Simulation summary

crystal	symmetry	case	functional	remark	result	experiment
FrAgSnCl2F4	C2	-0.8% biaxial strain in the (001) plane	r2SCAN	-	computed band gap 3.0 eV	-
tetragonal CuAgBaSb$_2$	P4/nmm, no. 129	-	r2SCAN	-	volume 25 Å³/atom	-
cubic ZrTi$_3$O	Pm$\bar{3}$m, no. 221	-	MACE-MPA-0 (machine-learned potential)	-	shear modulus (Hill average) 46.62 GPa; Young's modulus (Hill average) 125.0 GPa; elastic constant C11 165.0 GPa; elastic constant C12 114.2 GPa; elastic constant C44 69.96 GPa; Poisson's ratio (Hill average) 0.341	-
tetragonal HgTi	P4/nmm, no. 129	-	AM05	-	computed band gap 0.0 eV	-
rhombohedral SnGa$_2$ZnO$_6$	R3, no. 146	+3% uniaxial strain along [11-20]	HSE06	doubtful	hole mass (harmonic mean over directions) 2.200 m_e	-
tetragonal Gd$_3$S$_2$F$_4$	I4/mmm, no. 139	+3% uniaxial strain along [001]	PBEsol+SOC	-	largest spin moment on one atom 6.578 μB; largest orbital moment on one atom, in size 0.560 μB	-
tetragonal NiCa$_2$N$_2$	I4/mmm, no. 139	-	LDA+U	-	largest spin moment on one atom 1.188 μB	-
monoclinic MgGeO$_3$	P2$_1$/m, no. 11	at 2 GPa	DD-RSH-CAM	-	computed band gap 7.4 eV	MgGeO3 (Pbca) at ambient pressure: optical gap = 5.68 eV (polycrystal, 295 K, diffuse reflectance)
monoclinic C$_7$H$_3$AtN$_4$	P2$_1$, no. 4	at 1.5 GPa	r2SCAN+D3(BJ)	-	volume 12 Å³/atom	-
rhombohedral GaIn$_4$P$_4$As	R3m, no. 160	-	r2SCAN	-	density 4.802 g/cm³; mean distance to the nearest neighbour 2.507 Å; lattice constant a 4.140 Å; lattice constant c 50.86 Å; mean distance from the As site to its 4 nearest neighbours 2.598 Å	-
orthorhombic Al$_2$InScN$_4$	Cmmm, no. 65	at 6 GPa	PBEsol	-	computed band gap 2.0 eV	-
tetragonal PdV$_5$	P4/mmm, no. 123	-	r2SCAN+rVV10	-	density of states within about 0.2 eV of the Fermi level 1.020 states/eV per atom	-